First-principles data

At the RPBE level, B2 TiRu shows a lattice constant a of 3.101 Å. As measured, it has a = 3.06 Å (CsCl type).
According to PBE+U, hausmannite (Mn₃O₄) has a calculated band gap of 1.4 eV.
According to PBE0, C15 ZrV₂ (space group Fd-3m) has a spin moment of V of 1.98 μB.
According to optB86b-vdW, cubic diamond (C) has an elastic constant C33 of 1052 GPa, an elastic constant C44 of 561 GPa and an elastic constant C66 of 561 GPa. Experimentally, it has a C44 of 576 GPa (diamond, 300 K).
At the DFT (PBE) level, ZnCr₂Se₄ (space group Fd-3m) shows a calculated band gap of 0.1 eV. In the lab, it shows an optical gap of 1.28 eV (spinel, absorption edge).
According to r²SCAN+D3, ThSi2-type BaGe₂ has a volume of 28 Å³/atom. In the lab, it shows a volume of 27.76 Å³/atom (diffraction).
According to r²SCAN0, CsSbSe₂ (space group P2₁/c) (geometry from r2SCAN plus rVV10 nonlocal correlation) has a calculated band gap of 2.8 eV.
According to r²SCAN+rVV10, Cu6Sn5 (space group C2/c) has a formation energy of 0.0 eV/atom. In the lab, it shows a formation enthalpy of -77.4 kJ/mol (η', 298 K).